Simulation summary

When NbCo₂B [P2₁/c] is calculated with r2SCAN, the volume per atom is 10.8 Å^3/atom.
When BaFe2O4 [P6322] is calculated with r²SCAN+U, the maximum magnetic moment on an individual atom is 3.63 Bohr magnetons, the volume magnetization μ0M is 0.00 T and the energy by which FM order is favored over the best competing order is -353.2 meV per magnetic atom. When BaFe2O4 (gamma, stuffed tridymite, orthorhombic Cmc2_1, Cmc21) is measured, the ordered moment is 3.74 μB (for Fe, 300 K, neutron powder diffraction).